First-principles data

Li<sub>3</sub>Cr<sub>2</sub>O<sub>5</sub> (No. 8)
functional: PBE+U
a-axis lattice constant: 9.245 Å
unit cell dimension b: 4.036 Å
c: 6.358 Å
interaxial angle β in the conventional cell: 132.0 deg

Ga<sub>2</sub>SbBi (No. 99), under 6 GPa pressure
functional: PBE+D3(BJ)
a-axis lattice constant: 4.604 Å
c: 4.192 Å
crystal density: 8.785 g/cm^3
nearest-neighbor distance averaged over all atoms: 2.854 Å
⟨d<sub>NN</sub>⟩ (Ga site, 12-fold coordination): 3.170 Å

Sr2Cr2O5 (Pbam)
functional: PBE+U
a-axis lattice constant: 5.623 Å
unit cell dimension b: 10.77 Å
c: 3.968 Å

Tm<sub>2</sub>Ni<sub>17</sub>B<sub>3</sub> (No. 166)
functional: PBE
a-axis lattice constant: 8.557 Å
c: 12.23 Å

C54 TiSi<sub>2</sub> (No. 70), under 16 GPa pressure
functional: PBEsol
a-axis lattice constant: 4.616 Å
unit cell dimension b: 7.898 Å
c: 8.312 Å
crystal density: 4.561 g/cm^3
nearest-neighbor distance averaged over all atoms: 2.461 Å
minimum first-shell distance around Si: 2.455 Å
observed: TiSi2 (Fddd): a = 4.8, b = 8.268, c = 8.552 Å (diffraction, on the paper's own axes); TiSi2 (orthorhombic, Fddd) at ambient pressure: density = 4.02 g/cm³ (293 K)

CaCu5-type LaCo5 (P6/mmm)
functional: r2SCAN
a-axis lattice constant: 5.137 Å
c: 3.840 Å
crystal density: 8.205 g/cm^3
nearest-neighbor distance averaged over all atoms: 2.516 Å
observed: a = 5.108, c = 3.95 Å (degassed, hydrogen removed), density = 8.03 g/cm³ (approximate)

Y<sub>2</sub>CoTiO<sub>6</sub> (No. 14)
functional: PBE+U
a-axis lattice constant: 7.779 Å
unit cell dimension b: 5.293 Å
c: 5.632 Å
interaxial angle β in the conventional cell: 90.80 deg

Ge<sub>2</sub>Si<sub>5</sub>C<sub>5</sub> (No. 8)
functional: r2SCAN+D3(BJ)
a-axis lattice constant: 14.96 Å
unit cell dimension b: 2.967 Å
c: 9.974 Å
crystal density: 3.151 g/cm^3
nearest-neighbor distance averaged over all atoms: 1.829 Å
interaxial angle β in the conventional cell: 124.6 deg

VMo<sub>4</sub>Si<sub>10</sub> (No. 139), -1.6% [001] uniaxial strain
functional: PBEsol
a-axis lattice constant: 3.185 Å
c: 38.47 Å
crystal density: 6.088 g/cm^3
nearest-neighbor distance averaged over all atoms: 2.542 Å
minimum first-shell distance around V: 2.510 Å
distance from V to its farthest first-shell neighbor: 2.562 Å

CuAu-ordered GaAs<sub>0.5</sub>Sb<sub>0.5</sub> (No. 115), under biaxial strain of +3% in the (001) plane
functional: PBEsol
a-axis lattice constant: 4.303 Å
c: 5.728 Å
crystal density: 5.263 g/cm^3
nearest-neighbor distance averaged over all atoms: 2.560 Å
minimum first-shell distance around Sb: 2.638 Å
distance from Sb to its farthest first-shell neighbor: 2.638 Å

MoCoAl<sub>10</sub> (No. 148), under biaxial strain of +0.8% in the (0001) plane
functional: PBEsol
a-axis lattice constant: 4.920 Å
c: 25.73 Å
crystal density: 3.923 g/cm^3
nearest-neighbor distance averaged over all atoms: 2.657 Å
minimum first-shell distance around Mo: 2.709 Å
distance from Mo to its farthest first-shell neighbor: 2.841 Å

MgCdZnS<sub>3</sub> (No. 156)
functional: PBE
a-axis lattice constant: 4.020 Å
c: 9.882 Å
crystal density: 3.582 g/cm^3
nearest-neighbor distance averaged over all atoms: 2.427 Å

Pr<sub>2</sub>MnGe<sub>3</sub> (No. 69)
functional: PBE
a-axis lattice constant: 8.512 Å
unit cell dimension b: 8.599 Å
c: 14.83 Å

CaBe<sub>2</sub>As<sub>2</sub> (No. 164)
functional: r2SCAN
a-axis lattice constant: 3.879 Å
c: 6.799 Å
crystal density: 3.898 g/cm^3
nearest-neighbor distance averaged over all atoms: 2.452 Å
minimum first-shell distance around Ca: 2.943 Å
distance from Ca to its farthest first-shell neighbor: 2.943 Å
observed: a = 3.876 Å (Guinier powder X-ray diffraction)

CuAuSn (No. 139), under biaxial strain of -4.5% in the (110) plane
functional: PBE
a-axis lattice constant: 4.253 Å
c: 12.37 Å
crystal density: 11.34 g/cm^3
nearest-neighbor distance averaged over all atoms: 2.679 Å
minimum first-shell distance around Cu: 2.656 Å
distance from Cu to its farthest first-shell neighbor: 3.188 Å

LuYCo8C8 (P-4m2)
functional: PBE
a-axis lattice constant: 4.809 Å
c: 7.080 Å